Computed values

When ordered Sn0.4Si0.2Ge0.4 in R3m is calculated with rev-vdW-DF2 (remark: doubtful: it includes the strain energy of another functional's geometry), the formation energy is 0.12 eV per atom.
When ordered Mg0.25Zn0.75O in P-4m2 is calculated with GGA-PBEsol, the formation energy is -1.79 eV per atom.
When BaLa2Ag intermetallic in P4mm is calculated with AM05, the formation energy is -0.05 eV per atom.
We ran HSE on chromium diselenide in Cmcm and found that its largest spin moment on one atom is 2.732 μB.
When YAlCO in P63mc is calculated with DFT-LDA, the electron effective mass is 0.45 electron masses.
We ran optB86b-vdW on delafossite silver indium oxide in R-3m (+1.2% uniaxial strain along [1-100]) and found that its calculated smallest direct gap is 0.978 eV. Experimentally, unstrained AgInO2 (3-layer polytype, R-3m) has a smallest direct gap of 3.0 eV (powder, diffuse reflectance).
When powellite (calcium molybdate) is calculated with HSE, the volume is 13.1 Å³ per atom. Experimentally, it has a volume of 12.98 Å³/atom (diffraction).
We ran GGA-PBEsol on Sc2HfAlC (scandium hafnium aluminum carbide) in P4/mmm and found that its volume is 17.5 Å³ per atom.
When ordered PbS0.375Se0.125Te0.5 in R-3m is calculated with r²SCAN, the lattice constant a is 8.881 Å, the lattice constant c is 21.72 Å, the density is 7.869 g/cm³ and the mean distance to the nearest neighbour is 3.086 Å.
We ran DFT-LDA on KSbS2 in C2/c (-1.5% uniaxial strain along [010]) and found that its calculated band gap is 1.41 eV. In experiments on unstrained KSbS2 (C2/c), the band gap is 1.67 eV (polycrystal, 300 K, database entry flagged as not calculated).
When ordered Cs1.25K0.75S0.5Se0.5 in Cm (-1.2% uniaxial strain along [100]) is calculated with PET-OMat-S (machine-learned potential), the volume is 44.5 Å³ per atom.
When AgGaTe2 in I-42d is calculated with B1WC, the calculated band gap is 1.12 eV. Experiment gives AgGaTe2 (I-42d) a band gap of 1.32 eV (chalcopyrite, 300 K).